First-principles data

With r2SCAN, we obtain for VSn (space group I4/mmm, no. 139) a volume per atom of 19 Å3/atom.
With PET-OMat-S (machine-learned potential), we obtain for lanthanum ferrite (space group Imma, no. 74) a volume per atom of 13 Å3/atom. When LaFeO3 (Pnma) is measured, the volume is 12.10 Å³/atom (50 K, diffraction).
Calculations on SrMgAl4 (space group P6/mmm, no. 191) (+2% uniaxial strain along [11-20]) with vdW-DF-cx (remark: doubtful: the k-mesh, or the interpolation on it, may be too coarse) yield a volume per atom of 22 Å3/atom.
Calculations on rhombohedral barium titanate with r2SCAN yield a volume per atom of 13 Å3/atom. In experiments on it, the volume is 12.84 Å³/atom (diffraction).
Calculations on Ta3Nb3As3SbP2 (space group C2) with PET-OMat-S (machine-learned potential) yield a volume per atom of 18 Å3/atom.
Calculations on ZrNbGe2Sb2 (space group P4mm, no. 99) with HSE12 yield a volume per atom of 20 Å3/atom.
Calculations on Si2S3O (space group C2, no. 5) (+3% biaxial strain in the (010) plane) with HSE12s yield a volume per atom of 22 Å3/atom.
With r2SCAN, we obtain for IrC (space group P63/mmc, no. 194) a volume per atom of 10 Å3/atom.
Calculations on CoNi3Si8 (space group Pm-3m, no. 221) (-1.5% uniaxial strain along [110]) with LDA yield a volume per atom of 13 Å3/atom.
With PET-MAD-S 1.6 (machine-learned potential), we obtain for cotunnite hafnium oxide (space group Pnma, no. 62) (+1.2% biaxial strain in the (001) plane) a volume per atom of 10 Å3/atom. When unstrained HfO2 (P21/c) is measured, the volume is 11.53 Å³/atom (diffraction).
Calculations on Pt5GaP (space group P4/mmm, no. 123) (-4.5% uniaxial strain along [110]) with rMS-RPBEl yield a volume per atom of 15 Å3/atom.
With MACE-MPA-0+D3(BJ) (machine-learned potential), we obtain for PbAsO2I (space group Cmcm, no. 63) a volume per atom of 21 Å3/atom.
Calculations on Ba2CoSi (space group R3m, no. 160) with r2SCAN+rVV10 yield a volume per atom of 33 Å3/atom.
With PET-OMAD-S (machine-learned potential), we obtain for Mg3Zn3Se5Te (space group P3m1, no. 156) a volume per atom of 25 Å3/atom.
Calculations on Ti2S2SeTe (space group P3m1, no. 156) with rVV10 yield a volume per atom of 22 Å3/atom.
With r2SCAN, we obtain for NaAlSe2 (space group C2/c) a volume per atom of 25 Å3/atom.